First-principles data

As measured, ZrH2 (I4/mmm) has a volume of 9.25 Å³/atom (diffraction). With GGA-PBE, we obtain for delta-ZrH2 [Fm-3m] a volume of 9.2 A^3/atom.

Calculations on ordered Sn0.25Ge0.25Si0.5O2 [#65] with rigid-ion Morse (force field) yield a lowest Γ-point phonon frequency excluding acoustic modes (imaginary reported as negative) of -121.8 cm⁻¹.

In the lab, GaP (F-43m) shows a bulk modulus of 88.7 GPa. With AM05, we obtain for gallium(III) phosphide a B0 of 82 GPa.

Calculations on Ge2SiN4 [#74] (-3% biaxial strain parallel to (001)) with HSE06@PBE yield a calculated direct gap Eg,dir of 3.592 eV.

With GFN1-xTB (tight binding), we obtain for C [R-3m] (+1% uniaxial strain along [1-100]) a strain energy of 2.817 meV atom⁻¹ and a stress along the uniaxial loading direction (positive for tension) of 10.35 GPa.

Measurements on unstrained K2NaAlF6 (Fm-3m) find a refractive index of 1.376 (at 589 nm). With GGA-PBEsol, we obtain for elpasolite (dipotassium sodium hexafluoroaluminate) (-1% biaxial strain parallel to (111)) a lowest Γ-point phonon frequency excluding acoustic modes (imaginary reported as negative) of 36.43 cm⁻¹, a ⟨ε∞⟩ of 2.032, a zero-frequency electronic refractive index (directional average) of 1.425 and an extraordinary minus ordinary refractive index of 0.000.

Calculations on LiInF2 [#123] with GGA-PBE yield a volume of 17.2 A^3/atom.

Calculations on Rb6TiVO7 [#7] with r²SCAN yield a total magnetic moment per atom of 0.07 Bohr magnetons per atom.